Computed values

In₃NAs₂ (P3m1); r²SCAN; density: 5.906 g/cm³; mean distance to the nearest neighbour: 2.416 Å; lattice constant a: 4.054 Å; lattice constant c: 20.08 Å; mean distance from the As site to its 4 nearest neighbours: 2.583 Å
Rb₃K₃Hg₃Te₂Se (Imm2); r²SCAN+D4 (remark: doubtful); mean electron effective mass: 0.46 electron masses
BaLaAgS₃ (Cmcm); r²SCAN; volume: 26 Å³ per atom
Cd₂Si₂As₃N (C2); PET-OMat-S (machine-learned potential); shear modulus (Hill average): 32.82 GPa; Young's modulus (Hill average): 85.08 GPa; highest zone-centre vibration of the computed cell: 793.4 cm⁻¹; energy of mixing from CdSiAs2 and CdSiN2 in the I-42d structure: 90.15 meV/atom; Poisson's ratio (Hill average): 0.296; longitudinal speed of sound in a polycrystal: 4.694 km/s
ScZr4In (Cmmm); GGA-PBEsol; lowest optical phonon at the zone centre (negative if imaginary): 99.95 cm⁻¹
BaTeBr (Immm); r²SCAN; volume: 40 Å³ per atom
Zr₆Ta₃Ir₂Rh (Cmmm); SG4; calculated band gap: 0.0 eV
CuAu-ordered AgInSe₂ (P4̄m2); HSE06; volume: 28 Å³ per atom [measured: AgInSe2 (I-42d): volume 27.00 Å³/atom (diffraction)]
InGa₄As₂N₂Sb (Cm); PET-OMAD-S (machine-learned potential); formation energy: -0.1 eV per atom
Rb3AuC4N4 (R3c); HISS+SOC; volume: 23 Å³ per atom
Ba3La (P4/mmm); GGA-PBEsol; elastic constant C33: 12.98 GPa; elastic constant C44: 14.18 GPa; Drude plasma energy (along c): 2.707 eV; resistivity times mean free path, ρλ (mean over directions): 24.58 10⁻¹⁶ Ω m²; resistivity times mean free path, ρλ (in the basal plane): 24.70 10⁻¹⁶ Ω m²; resistivity times mean free path, ρλ (along c): 24.34 10⁻¹⁶ Ω m²
Zr₂Ta₂C₃Si (Imm2); r²SCAN; density of states within about 0.2 eV of the Fermi level: 0.268 states/eV per atom
CaNi₃ZnAl (P2/m); OFR2; formation energy: -0.4 eV per atom
rock salt NbC, +1.5% uniaxial strain along [111]; HSE06 (remark: without LO-TO splitting); highest zone-center phonon frequency: 536 cm⁻¹ [measured: unstrained NbC (Fm-3m): zone-centre TO phonon 17 THz, or 567 cm⁻¹ (zone-centre optical mode, TO and LO not distinguished)]
InAl2PAs2 (Imm2), at 1 GPa; GGA-PBEsol (remark: without LO-TO splitting); highest zone-center phonon frequency: 433 cm⁻¹
BaCaCO₃F₂ (P6₃/mmc); SevenNet-0 (machine-learned potential); bulk modulus: 49 GPa
FeN4 (P-1); r²SCAN; lowest optical phonon at the zone centre (negative if imaginary): 330.2 cm⁻¹
MgCdS₂ (P4/mmm); HSEsol; volume: 19 Å³ per atom
Ti₂SO₂ (C2); LDA (remark: doubtful: it includes the strain energy of another functional's geometry); energy of mixing from Ti2O3 and Ti2S3 in the Immm structure: 205.2 meV/atom
LiAgAl₂Te₄ (I4̄); PET-OMAD-S (machine-learned potential); elastic constant C44: 20.39 GPa; Poisson's ratio (Hill average): 0.327; longitudinal speed of sound in a polycrystal: 3.449 km/s; transverse speed of sound in a polycrystal: 1.748 km/s; elastic Debye temperature: 188.6 K
AlB2-type CrB₂, +1.5% shear strain between [1-100] and [11-20]; MS-B86bl; density of states within about 0.2 eV of the Fermi level: 0.441 states/eV per atom; mean Fermi velocity: 3.284 10⁵ m/s; spin polarisation near the Fermi level: 60.73 %; largest spin moment on one atom: 1.996 μB; energy relative to the unstrained cell: 1.267 meV/atom; shear stress: 3.345 GPa [measured: unstrained CrB2 (hexagonal C32 (AlB2-type), P6/mmm): ordered moment 0.5 μB (single crystal, for Cr, neutron scattering)]
SrPdTe (P6̄m2); AM05+SOC; density of states within about 0.2 eV of the Fermi level: 0.201 states/eV per atom; mean Fermi velocity: 3.637 10⁵ m/s
GdCuO₂ (P6₃/mmc), -3% biaxial strain in the (0001) plane, other dimensions held; PBEsol+SOC; largest spin moment on one atom: 6.711 μB; largest orbital moment on one atom, in size: 0.023 μB
AuHg2InTe4 (I-42m); HSE06; calculated band gap: 0.0 eV
K₂ScF₅ (P4/mmm); HSE06; calculated smallest direct gap: 8.328 eV; elastic constant C11: 35.01 GPa; elastic constant C12: 3.85 GPa; elastic constant C13: 6.96 GPa; elastic constant C33: 118.5 GPa; elastic constant C44: -1.66 GPa
MgScNO (P4/mmm); GGA-PBEsol; formation energy: -2.4 eV per atom
LiCd2GaO4 (I-42m), on the lattice of LiZn2GaO4; mBJ; calculated band gap: 2.9 eV
CoPt₅ (P4/mmm); PBEsol+SOC; density of states within about 0.2 eV of the Fermi level: 1.371 states/eV per atom; largest spin moment on one atom: 1.933 μB; largest orbital moment on one atom, in size: 0.066 μB
BaBi₅ (C2/m); HSE06; density of states within about 0.4 eV of the Fermi level: 0.447 states/eV per atom
Hf₃TaRh₂ (P4/mmm); PBEsol+DMFT; calculated band gap: 0.0 eV
MnAu₄ (I4/m); HISS; net magnetic moment: 0.9 μB per atom [measured: saturation moment per atom 0.83 μB (Ni4Mo type, extrapolated to 0 K)]
SrCaMgSe₃ (C2/c); GGA-PBEsol; calculated band gap: 2.2 eV